Formula, Space group, Case, expt., Method, Remark, Result
cubic NaAu3TiTe4, P-43m, -, -, TPSSh, -, calculated widest band gap in the vicinity of the Fermi level 1.256 eV; calculated E_LUMO − E_HOMO 1.256 eV
rhombohedral GeBi2Te4, R-3m, "silver-for-germanium substitution, on 1 of 4 sublattice sites", undoped GeBi2Te4 (R-3m): band gap = 0.18 eV, HSE, -, calculated widest band gap in the vicinity of the Fermi level 1.020 eV; calculated E_LUMO − E_HOMO 0.000 eV
cubic bismuth orthosilicate (Bi4Si3O12), I-43d, "cobalt-for-bismuth substitution, on 1 of 8 sublattice sites", "undoped Bi4Si3O12 (I-43d): optical gap = 4.35 eV (single crystal, transmission cut-off wavelength)", HISS, doubtful, calculated widest band gap in the vicinity of the Fermi level 3.048 eV
wurtzite-derived beryllium silicon nitride, -, "platinum-for-silicon substitution, on 1 of 8 sublattice sites", -, HSEsol, -, calculated widest band gap in the vicinity of the Fermi level 2.885 eV; calculated E_LUMO − E_HOMO 1.563 eV
Mg6Cd15Sb2Te19, P1, far pair, -, BEEF-vdW, -, calculated widest band gap in the vicinity of the Fermi level 0.796 eV; calculated E_LUMO − E_HOMO 0.000 eV
monoclinic CdInGaSe2Te2, C2, "neutral tellurium monovacancy, periodic cell with 35 atoms", -, LC-ωPBE+SOC, -, calculated widest band gap in the vicinity of the Fermi level 5.856 eV; calculated E_LUMO − E_HOMO 5.856 eV
rhombohedral Cs4CdNi3F12, R-3m, "iron-for-nickel substitution (site 1 of 2), on 1 of 6 sublattice sites", -, HSE, doubtful, calculated widest band gap in the vicinity of the Fermi level 3.120 eV; calculated E_LUMO − E_HOMO 1.728 eV; net μ_spin per cell 10 μB; maximum site-projected spin moment 3.705 μB
tetragonal ordered Sn0.1875Si0.3125Ge0.5, I-4, -, -, r²SCAN-L, -, calculated widest band gap in the vicinity of the Fermi level 0.633 eV; calculated E_LUMO − E_HOMO 0.633 eV
zinc-blende InAs, F-43m, "P substituting for As, 1 in 16", "undoped InAs (sphalerite, F-43m): band gap = 0.36 eV (at Γ)", HSE, -, calculated widest band gap in the vicinity of the Fermi level 0.566 eV; calculated E_LUMO − E_HOMO 0.566 eV
monoclinic K2LaYO4, P2/m, -, -, sX-LDA, -, calculated widest band gap in the vicinity of the Fermi level 4.774 eV; calculated E_LUMO − E_HOMO 4.774 eV
monoclinic magnesium sesquicarbide (Mg2C3), C2/m, -, -, MN12-L, -, calculated widest band gap in the vicinity of the Fermi level 2.112 eV; calculated E_LUMO − E_HOMO 2.112 eV
ilmenite-type zinc metagermanate, -, -, -, r²SCAN+SOC, -, calculated widest band gap in the vicinity of the Fermi level 3.195 eV; calculated E_LUMO − E_HOMO 3.195 eV
triclinic sodium tricyanomethanide (NaC4N3), P-1, -, -, WC, -, calculated widest band gap in the vicinity of the Fermi level 3.605 eV; calculated E_LUMO − E_HOMO 3.605 eV
monoclinic Ga2Al5SiP2Sb6, Cm, small pair separation, -, HSE, -, calculated widest band gap in the vicinity of the Fermi level 0.542 eV; calculated E_LUMO − E_HOMO 0.542 eV
cubic copper(I) tetracyanoborate (CuBC4N4), P-43m, "bismuth-for-copper substitution, on 1 of 4 sublattice sites", -, r²SCAN+D4, doubtful: the cell isn't fully relaxed, calculated widest band gap in the vicinity of the Fermi level 1.379 eV; calculated E_LUMO − E_HOMO 1.363 eV
trigonal In4Ga4P3As5, P3m1, "beryllium-for-gallium substitution (site 3 of 4), on 1 of 12 sublattice sites", -, r²SCAN, -, calculated widest band gap in the vicinity of the Fermi level 0.389 eV; calculated E_LUMO − E_HOMO 0.000 eV
Ca3BPO3, P63/mmc, "neutral P-on-B antisite, 48-atom cell", -, PBE0-1/3, -, calculated widest band gap in the vicinity of the Fermi level 4.400 eV; calculated E_LUMO − E_HOMO 4.400 eV
orthorhombic SnAl2O4, Ama2, -, -, rev-vdW-DF2, -, calculated widest band gap in the vicinity of the Fermi level 3.624 eV; calculated E_LUMO − E_HOMO 3.624 eV
triclinic TiN3Cl3, P-1, -, -, r²SCAN+rVV10, -, calculated widest band gap in the vicinity of the Fermi level 2.566 eV; calculated E_LUMO − E_HOMO 2.566 eV
rhombohedral BaB2GeO6, R-3, -, -, HSE12, -, calculated widest band gap in the vicinity of the Fermi level 6.789 eV; calculated E_LUMO − E_HOMO 6.789 eV; Voigt–Reuss–Hill shear modulus 54.70 GPa; aggregate Young's modulus Y (VRH) 143.2 GPa; elastic tensor component C11 293.3 GPa; elastic tensor component C12 81.26 GPa
cooperite (platinum(II) sulfide), -, "vanadium-for-platinum substitution, on 1 of 16 sublattice sites", "undoped PtS (P42/mmc): band gap = 1.4 eV (powder, diffuse reflectance)", HSE, -, calculated widest band gap in the vicinity of the Fermi level 1.424 eV; calculated E_LUMO − E_HOMO 1.424 eV; maximum site-projected spin moment 2.591 μB
rhombohedral Li2MgCoF6, R3, "neutral fluorine monovacancy (site 1 of 2), periodic cell with 40 atoms", -, GGA-PBEsol, -, calculated widest band gap in the vicinity of the Fermi level 0.651 eV; calculated E_LUMO − E_HOMO 0.000 eV
rhombohedral Ba3As2O8, R-3m, "sulfur-for-oxygen substitution (2-fold site), on 1 of 16 sublattice sites", -, PBE0-1/3, -, calculated widest band gap in the vicinity of the Fermi level 6.652 eV; calculated E_LUMO − E_HOMO 6.652 eV
rhombohedral CaMn2SnO6, R3, -, -, GGA-PBEsol, -, calculated widest band gap in the vicinity of the Fermi level 0.548 eV; calculated E_LUMO − E_HOMO 0.093 eV
orthorhombic zinc tantalate (ZnTa2O6), Imm2, "sulfur-for-oxygen substitution (site 2 of 3), on 1 of 24 sublattice sites", undoped ZnTa2O6 (Pbcn): band gap = 4.36 eV, r²SCAN+D3(BJ)-ATM, -, calculated widest band gap in the vicinity of the Fermi level 2.065 eV; calculated E_LUMO − E_HOMO 2.065 eV
orthorhombic WSeTe, Pmmn, "neutral antisite selenium on the tellurium sublattice, periodic cell with 24 atoms", -, HISS, -, calculated widest band gap in the vicinity of the Fermi level 1.375 eV; calculated E_LUMO − E_HOMO 1.375 eV
hexagonal Y2LuScO6, P-6m2, "neutral oxygen monovacancy (next to 3 Sc), periodic cell with 30 atoms", -, DD-RSH-CAM, -, calculated widest band gap in the vicinity of the Fermi level 2.862 eV; calculated E_LUMO − E_HOMO 2.736 eV
LTO La2NiO4, -, "barium-for-lanthanum substitution, Ba doping level: 25%", undoped La2NiO4 (Cmce): band gap = 4.0 eV (charge-transfer gap from optical and X-ray absorption spectra), HSE, -, calculated widest band gap in the vicinity of the Fermi level 1.417 eV; calculated E_LUMO − E_HOMO 1.417 eV; net μ_spin per cell 3 μB; maximum site-projected spin moment 1.625 μB
majindeite (Mg2Mo3O8), -, -, -, LDA, doubtful: a label or description may not fit the structure that was computed, calculated widest band gap in the vicinity of the Fermi level 0.812 eV; calculated E_LUMO − E_HOMO 0.812 eV
rhombohedral Cd3S2Se, R3, "antimony-for-selenium substitution (site 2 of 2), on 1 of 4 sublattice sites", -, PBE0, "doubtful: a hybrid seldom loses a moment, so this one has probably kept a false state from its start", calculated widest band gap in the vicinity of the Fermi level 0.931 eV; calculated E_LUMO − E_HOMO 0.000 eV; net μ_spin per cell 0.000 μB; maximum site-projected spin moment 0.000 μB
NaAg3HfS4, P-43m, "Mg substituting for Na, 1 in 4", -, r²SCAN, -, calculated widest band gap in the vicinity of the Fermi level 1.629 eV; calculated E_LUMO − E_HOMO 0.000 eV
Na3Ca3AlP4, P63mc, "Sb substituting for P (4-fold site), 1 in 16", -, RS-DDH, -, calculated widest band gap in the vicinity of the Fermi level 1.904 eV; calculated E_LUMO − E_HOMO 1.904 eV